Calculated properties

1. PH2F3 in Cmcm, no. 63, pressurized to 0.5 GPa: HSE06+D3 calculated band gap 8.49 eV
2. Pt2ZnGa2 in P-3m1, no. 164: HSE density of states within about 0.2 eV of the Fermi level 0.232 states/eV per atom, shear modulus (Hill average) 50.25 GPa, Young's modulus (Hill average) 135.5 GPa, elastic constant C11 202.5 GPa, elastic constant C12 96.87 GPa, elastic constant C13 125.6 GPa
3. Ba4SbAs3O14 in C2/m, no. 12: SevenNet-l3i5 (machine-learned potential) bulk modulus 120 GPa
4. RbZn4P2As in P4/mmm, no. 123: PET-OMat-S (machine-learned potential) shear modulus (Hill average) 17.97 GPa, Young's modulus (Hill average) 46.47 GPa, elastic constant C11 102.5 GPa, elastic constant C12 15.32 GPa, elastic constant C13 19.16 GPa, elastic constant C33 45.51 GPa
5. Mg3CdZr4Zn4 in I4mm, no. 107: SevenNet-l3i5 (machine-learned potential) (remark: doubtful: it relaxed to a cell whose proportions differ from the given one's by over 8%) bulk modulus 63 GPa
6. Nb2Co in I4/mcm, no. 140, -1.5% (110) biaxial strain: GGA-PBEsol lowest optical phonon at the zone centre (negative if imaginary) 135.5 cm⁻¹
7. HfNbC in Fmmm, no. 69: HSE density of states within about 0.2 eV of the Fermi level 0.383 states/eV per atom
8. IrAgCu2 in Pmm2, no. 25: HSE lowest optical phonon at the zone centre (negative if imaginary) 58.90 cm⁻¹
9. zincblende ZnS in F-43m, no. 216, +1% (111) biaxial strain: GGA-PBEsol energy relative to the unstrained cell 1.334 meV/atom, mean in-plane stress, positive in tension 1.553 GPa
10. NbRh4Al5 in P4/mmm, no. 123: SCAN energy of formation -1.14 eV/atom
11. Sn2PbSi5 in Cmm2, no. 35: PET-OMAD-S (machine-learned potential) shear modulus (Hill average) 27.05 GPa, Young's modulus (Hill average) 70.71 GPa, Poisson's ratio (Hill average) 0.307, longitudinal speed of sound in a polycrystal 4.506 km/s, transverse speed of sound in a polycrystal 2.379 km/s, elastic Debye temperature 269.3 K
12. Al3As2Sb in P31m: PET-OMat-S (machine-learned potential) bulk modulus 60 GPa
13. Ba2MgBi2 in Cmc21, no. 36: RS-DDH calculated band gap 0.89 eV
14. VF4 in P21/c, no. 14: r²SCAN+rVV10 largest spin moment on one atom 0.830 μB
15. Mg3PBr3 in Pm, no. 6: GGA-PBEsol (remark: without LO-TO splitting) top optical phonon 429 cm-1
16. Ba2CaAu in P4/mmm: r²SCAN resistivity from phonons at 300 K (in the basal plane) 32.46 μΩ cm, resistivity from phonons at 300 K (along c) 41.20 μΩ cm, electron-phonon coupling constant λ 0.312, electrons' mean free path at 300 K 7.008 nm
17. AuAlSe2 in I-42d, no. 122: SevenNet-l3i5 (machine-learned potential) (remark: without LO-TO splitting) top optical phonon 290 cm-1
18. MgIn2O4 in P21/m, no. 11: GGA-PBEsol energy of formation -1.81 eV/atom
19. Mn5Pt in Cmmm, no. 65: GGA-PBEsol (remark: doubtful) bulk modulus 182 GPa
20. ScAs3Se2Te4 in R3m, no. 160: r²SCAN+rVV10 mean electron mass 0.13 m_e
21. LaIr2 in Fd-3m, no. 227: MACE-MPA-0 (machine-learned potential) volume 19.4 Å³/atom; vs expt.: volume = 18.92 Å³/atom (diffraction)
22. Sn2As2Te5 in P-3m1, no. 164, +1% (0001) biaxial strain: r²SCAN+rVV10 energy relative to the unstrained cell 1.481 meV/atom, mean in-plane stress, positive in tension 0.791 GPa
23. RaPtBr6 in R-3m, no. 166: SCAN (remark: doubtful) mean electron mass 0.42 m_e
24. wurtzite HgS: RPA@r²SCAN energy of formation -0.23 eV/atom; vs expt.: HgS (cinnabar, P3121): formation enthalpy = -13.9 kcal/mol (red form)
25. CuIn3P2S2 in P-4m2, no. 115: GGA-PBEsol lowest optical phonon at the zone centre (negative if imaginary) 52.39 cm⁻¹
26. Sb2Te2Se in P21/m, no. 11: rev-vdW-DF2 (remark: doubtful: it includes the strain energy of another functional's geometry) energy of formation -0.09 eV/atom
27. TaCoSi in F-43m, no. 216: r²SCAN volume 14.6 Å³/atom
28. CdZnSeTe in R3m: GGA-PBEsol density 5.693 g/cm³, mean distance to the nearest neighbour 2.585 Å, lattice constant a 4.270 Å, lattice constant c 21.30 Å, mean distance from the Cd site to its 4 nearest neighbours 2.710 Å
29. TaZrC in P31m, no. 157: SevenNet-0 (machine-learned potential) bulk modulus 213 GPa
30. FrK2TaO4 in I-42m, no. 121: GGA-PBEsol bulk modulus 32 GPa
31. VNi5 in C2/m, no. 12, uniaxially strained by +1.5% along [001], zero transverse strain: MEAM (force field) (remark: without LO-TO splitting) top optical phonon 430 cm-1
32. CdHgZn3S5 in R3m, no. 160: SG4 hole mass (harmonic mean over directions) 0.391 m_e